DFT results

According to r²SCAN+rVV10, Sc₆Te₂Se in Pnma has a formation energy per atom of -1.05 eV per atom.

At the r²SCAN+U level, Mn₁₆O₃₁S in Fmm2 shows a formation energy per atom of -1.74 eV per atom.

According to HSEsol, HfV₂O₆ in Pbcn has a formation energy per atom of -3.00 eV per atom.

According to r2SCAN, barium selenite in P2₁/m has a formation energy per atom of -2.07 eV per atom. When it is measured, the formation enthalpy is -1041 kJ/mol.

According to r2SCAN, NiBeP in Pnma has a formation energy per atom of -0.36 eV per atom.

According to r2SCAN, Ba₁₂V₄O₁₉ in C2/m has a formation energy per atom of -2.87 eV per atom.

At the r²SCAN+U level, Cs₂Mn₃S₄ in Ibam shows a formation energy per atom of -1.31 eV per atom.

At the r²SCAN+rVV10 level, CuCdGaS₃ in Cm shows a formation energy per atom of -0.71 eV per atom.

According to HSE06, defect chalcopyrite HgAl₂Te₄ has a formation energy per atom of -0.52 eV per atom.

According to r2SCAN, Mg4Ti5TaO16 in P1 has a formation energy per atom of -3.17 eV per atom.

According to r2SCAN, palladium in Fm3̄m (non-spin-polarized) has a formation energy per atom of 0.01 eV per atom.

According to r2SCAN, CaPd5 in P6/mmm has a formation energy per atom of -0.37 eV per atom.

At the r²SCAN+rVV10 level, Mg2Cd3Se5 in I-4m2 shows a formation energy per atom of -1.01 eV per atom.

According to r2SCAN, Co₃Al₃Si₄ in Im3̄m has a formation energy per atom of -0.35 eV per atom.

At the r2SCAN level, Ta₂S₃ in P2₁/m shows a formation energy per atom of -1.15 eV per atom.

According to r2SCAN, lanthanum sulfate in R3̄c has a formation energy per atom of -2.30 eV per atom. In the lab, La2(SO4)3 (C2/c) shows a formation enthalpy of -942 kcal/mol (298 K, recommended value).

At the PBEsol level, orthorhombic SrIrO₃ shows a formation energy per atom of -1.68 eV per atom.

At the r2SCAN level, Cu₇Ag₂ in I4/mmm shows a formation energy per atom of 0.06 eV per atom.

At the r2SCAN level, palladium monogermanide in P4/nmm shows a formation energy per atom of -0.35 eV per atom.

According to r²SCAN+rVV10, Cu₃Ta₁₄S₂₄ in P1 has a formation energy per atom of -1.18 eV per atom.

At the r²SCAN+rVV10 level, Ba₂CaBi₂ in Cmc2₁ shows a formation energy per atom of -1.15 eV per atom.

At the r²SCAN+U level, MgNiSi2O6 in C2/c shows a formation energy per atom of -2.76 eV per atom.

According to HSEsol, AgInSeS in I2₁2₁2₁ has a formation energy per atom of -0.54 eV per atom.

At the r²SCAN+rVV10 level, Ge₃TeSe₂ in C2/m shows a formation energy per atom of -0.17 eV per atom.

According to r2SCAN, Cu4ZrS4 in I-42m has a formation energy per atom of -0.70 eV per atom.

According to r2SCAN, MnCu₄ in I4/m has a formation energy per atom of -0.04 eV per atom.

According to r²SCAN+rVV10, CaPbTe₂ in Fd3̄m has a formation energy per atom of -1.18 eV per atom.

According to r2SCAN, AcPt₂Al in P6₃/mmc has a formation energy per atom of -1.18 eV per atom.

At the r2SCAN level, vysotskite (PdS) in P42/m shows a formation energy per atom of -0.47 eV per atom. Experiment gives it a formation enthalpy of -18 kcal/mol, or -0.39 eV/atom (298 K).

At the r2SCAN level, cubic Laves phase NdIr₂ shows a formation energy per atom of -0.78 eV per atom. Measurements on it find a formation enthalpy of -202.8 kJ/mol, or -0.7006 eV/atom (powder, direct synthesis calorimetry).

At the r²SCAN0 level, MnGa₇Rh₈F₄₈ in P1̄ shows a formation energy per atom of -2.52 eV per atom.

At the r²SCAN+rVV10 level, Cd4OS3 in Pmn21 shows a formation energy per atom of -0.88 eV per atom.